{"formula": "WReS2Se2", "sg": "P-6m2", "case": "P = 6 GPa", "xc": "r2SCAN+rVV10", "remark": "doubtful", "total DOS at the Fermi energy [states/eV per atom]": 0.306}
{"formula": "CoNi2Al3", "sg": "P2/m", "xc": "LAK", "remark": "doubtful: it includes the strain energy of another functional's geometry", "heat of formation [eV per atom]": -0.5}
{"formula": "Gd2V2MoCr4", "sg": "P21/c", "xc": "PBE+U", "highest spin moment of any atom [μ_B]": 6.960}
{"formula": "MgSiN2", "sg": "R3m", "xc": "HSEsol", "computed smallest direct gap [eV]": 2.639, "expt.": "MgSiN2 (Pna21): smallest direct gap = 6.35 eV (film, optical transmittance)"}
{"formula": "W3MoSe4Te4", "sg": "Pmm2", "xc": "r²SCAN", "remark": "doubtful: it includes the strain energy of another functional's geometry", "heat of formation [eV per atom]": -0.4}
{"formula": "HfZrTi2Si2Ge2", "sg": "Pm", "case": "-2% equibiaxial strain in (100)", "xc": "r²SCAN", "density of states within about 0.4 eV of the Fermi energy [states/eV per atom]": 0.349, "energy relative to the unstrained structure [meV atom⁻¹]": 11.59, "mean in-plane normal stress in the tension-positive convention [GPa]": -5.560}
{"formula": "BaSr2Hf3O9", "sg": "P4/mmm", "xc": "r²SCAN", "effective mass of electrons [m₀]": 0.48}
{"formula": "LaFeO3", "sg": "Pm-3m", "xc": "PBEsol", "heat of formation [eV per atom]": -2.5, "expt.": "LaFeO3 (Pnma): formation enthalpy = -1351 kJ/mol, or -2.801 eV/atom (compiled experimental thermochemistry)"}